compound & space group & functional & remark & magnetization M [μ_B/atom] & measured \\
\hline
Co$_2$Ge$_2$Ho & I4/mmm, No. 139 & GGA-PBE & 4f moments left out & 0.00 & saturation moment per atom = 1.78 μB (in a saturating field, along c, 1.85 K, SQUID magnetization isotherm up to 70 kOe) \\
HfRe$_2$ & P6$_3$/mmc, No. 194 & r²SCAN & - & 0.00 & - \\
NbMoS2Br2 & Imm2 & r2SCAN+rVV10 & - & 0.00 & - \\
CoHfNi$_2$ & P6$_3$/mmc, No. 194 & r²SCAN & the magnetic order is undecided & 0.21 & - \\
IrPb$_2$ & Fm$\bar{3}$m, No. 225 & r²SCAN & - & 0.00 & - \\
CsBaBi & P4/nmm & r²SCAN & - & 0.00 & - \\
SiNH2Cl6 & P1 & r2SCAN+D4 & - & 0.00 & - \\
BiO$_2$Tl & I$\bar{4}$, No. 82 & r2SCAN+rVV10 & - & 0.00 & - \\
BaCl$_3$Cs & Pnma, No. 62 & r2SCAN+rVV10 & - & 0.00 & - \\
GeIr & P6$_3$/mmc, No. 194 & r²SCAN & - & 0.00 & - \\
NiMnS2 & R3m & r2SCAN+rVV10 & - & 0.75 & - \\
(H3O)ZnAsO4 & P1 & r²SCAN & - & 0.00 & - \\
AlCrN$_2$ & R$\bar{3}$m, No. 166 & r²SCAN & - & 0.00 & - \\
Rb4Fe3Cl12 & I4/mmm & HSE & - & 0.00 & - \\
Fe$_2$O$_5$Pb$_2$ & I$\bar{4}$m2, No. 119 & PBE+U & - & 0.00 & - \\
ZrFe2P2 & I4/mmm & r²SCAN & - & 0.00 & - \\
TbTe & Fm-3m & r2SCAN+rVV10 & 4f moments left out & 0.00 & - \\
HgMn4Te4 & I4/mmm & r2SCAN+rVV10 & - & 0.00 & - \\
KAgAu2Zn2 & Cmmm & r²SCAN & - & 0.00 & - \\
Cl$_6$Cs$_2$LiMn & P4$_2$/mnm, No. 136 & GGA-PBE & - & 0.40 & - \\
CrTaV2O6 & R3 & HSE & - & 0.00 & - \\
CsSrLuCl6 & P312 & GGA-PBE & - & 0.00 & - \\
F$_6$PaRb & Cmme, No. 67 & r²SCAN & - & 0.00 & - \\
CsNa$_2$Sb & Pmmn, No. 59 & r2SCAN+rVV10 & - & 0.00 & - \\